Simulation summary

Crystal	Symmetry	System	Functional	Remark	Result	observed
ordered In0.5Ga0.5P	P3m1	-	PBE	-	volume 24 Å³ per atom	-
ordered Ba0.5Sr1.5In2O5	P1	-	SevenNet-0 (machine-learned potential)	-	transverse sound velocity v_t of the polycrystalline aggregate 2.685 km s⁻¹; Debye temperature (elastic) 351.0 K	-
ordered AlSb0.25P0.75	P-43m	-	PBEsol	-	unit cell dimension a 5.642 angstrom	-
GaAlO3	R32	neutral Al-site vacancy (VAl), supercell of 40 atoms	PBE+D3(BJ)	-	net spin magnetic moment per cell 2.999 μ_B; max. atomic spin moment m_s 0.429 μ_B	-
bcc Fe	Im-3m	-	LDA	-	net magnetization 2.2 Bohr magnetons per atom	saturation moment per atom = 2.22 μB (from saturation magnetisation)
Mg2Cd3ZnO6	C2/m	-	AM05	doubtful	hole conductivity effective mass (directional harmonic mean) 0.879 m_0	-
CrBr3	R-3	2D sheet, 1L	rev-vdW-DF2	-	calculated E_gap 1.5 eV	bulk CrBr3 (R-3): optical gap = 1.68 eV (4.2 K, optical absorption)
LaMnSi2	Cmcm	(001)-oriented surface, 6.0 Å slab	r²SCAN+rVV10	-	density of states N(E) averaged over approximately E_F ± 0.2 eV 0.353 states/eV per atom; spin polarisation in the vicinity of the Fermi level -34.75 %; max. atomic spin moment m_s 3.325 μ_B	-
alpha-CsCl	Pm-3m	(110) surface, 5.8 Å film	revPBE	-	VBM depth below vacuum 5.3 eV	CsCl (Pm-3m): ionisation energy = 7.71 eV (photoelectric threshold)
WSSe	P-3m1	2D sheet, 3-layer stack	PBE+D3(BJ)	-	hole conductivity effective mass (directional harmonic mean) 0.681 m_0	-
ordered In0.25Al0.75	P6_3/mmc	-	r²SCAN	doubtful	density of states N(E) averaged over approximately E_F ± 0.2 eV 0.360 states/eV per atom	-
Cd2HgS2Te	P3m1	(11-20)-oriented surface, 4.3 Å slab	HSE03	-	VBM depth below vacuum 6.0 eV	-
NbMoSe2Te2	P-6m2	vanadium on the Nb site, 25% V substitution	vdW-DF	-	net spin magnetic moment per cell 1.545 μ_B; max. atomic spin moment m_s 1.008 μ_B	-
WMoN2	P3m1	-	LDA	-	unit cell dimension a 2.897 angstrom; c-axis length 6.249 angstrom; crystal density 11.26 g/cm³; nearest-neighbor distance averaged over all atoms 1.966 angstrom; separation of the closest pair of atoms 1.958 angstrom	-
BaSrIn2O5	Cc	neutral In-site vacancy (VIn) (4-fold site), 36-atom supercell, referenced to the pure elements	r²SCAN	doubtful: it includes the strain energy of another functional's geometry	formation energy E_f 7.5 eV	-
Au2O3	Fdd2	(010)-oriented surface, 6.4 Å slab	r²SCAN	-	calculated smallest valence-to-conduction band gap at the same k-point 0.387 eV	-
thortveitite-type In2Si2O7	-	neutral Si-site vacancy (VSi), supercell of 33 atoms	PBEsol	-	average nearest-neighbor outward relaxation at the defect site -0.098 angstrom; max. displacement of host atoms 0.394 angstrom	-
tetradymite (Bi2Te2S)	R-3m	sheet, 1 layer	HSE06	-	electron affinity (EA) 4.4 eV	-
ScNi6C2Te2	Pm	-	PBEsol	-	volume 14 Å³ per atom	-
GaP	R-3m	(0001)-oriented surface, 12.9 Å slab	WC	doubtful: it includes the strain energy of another functional's geometry	surface energy σ 1.5 J/m2	GaP (F-43m): surface energy = 0.94 J/m² ((110) face, fracture energy, fracture experiments)
LiC	Immm	neutral H interstitial (H_i), in-plane strain: -1.2% biaxial, plane: (001), cell size: 32 atoms, μ_Li at the Li-rich limit	PBE	doubtful: it includes the strain energy of another functional's geometry	formation energy E_f 1.3 eV	-
PtAgCuZn	Pmm2	neutral Zn vacancy, 32-atom cell	r²SCAN	-	average nearest-neighbor outward relaxation at the defect site -0.029 angstrom; max. displacement of host atoms 0.120 angstrom	-
ordered Cd0.75Hg0.25S	P3m1	neutral Cd-site vacancy (VCd) (site 2 of 3), supercell of 32 atoms	PBEsol	doubtful: the moment doesn't fit the electron count, so bands are partly filled on this k-mesh	net spin magnetic moment per cell 0.653 μ_B; max. atomic spin moment m_s 0.092 μ_B	-
Ge2CO2	I-4m2	2D sheet, 1L	SevenNet-0+D3(BJ) (machine-learned potential)	-	ΔE_f -0.6 eV atom⁻¹	-
NbN	I4_1md	(110)-oriented surface, 5.1 Å slab	r²SCAN	-	VBM depth below vacuum 3.0 eV	-
rock-salt SrTe	Fm-3m	Ba substituting for Sr, 1 in 16	r²SCAN+SOC	doubtful: it includes the strain energy of another functional's geometry	substitutional energy -0.1 eV	-
Na3I2Br	P-6m2	(11-20)-oriented surface, 8.6 Å slab	HSE06	-	calculated smallest valence-to-conduction band gap at the same k-point 4.649 eV	-
GaTeCl	Pnnm	2D sheet, 3-layer stack	r²SCAN+D3(BJ)	-	nearest-neighbor distance averaged over all atoms 2.331 angstrom; thickness t measured between outermost atomic centres 19.63 angstrom; mean interlayer distance 7.219 angstrom	-
CdHgZnTe3	Imm2	(010)-oriented surface, 6.9 Å slab	HSE06@PBE	-	calculated E_gap 1.8 eV	-
ScAlN2	P3m1	(11-20) surface, 6.7 Å film	PBEsol	-	surface energy σ 1.6 J/m2	-
WGe2	I4/mmm	neutral Ge vacancy, 27-atom cell	LDA	-	density of states N(E) averaged over approximately E_F ± 0.4 eV 0.375 states/eV per atom	-
Sc2AlN3	P-3m1	O on the N site (ON) (next to 3 Al and 3 Sc), 1 out of 12	PBE	doubtful: it includes the strain energy of another functional's geometry	substitutional energy -2.7 eV	-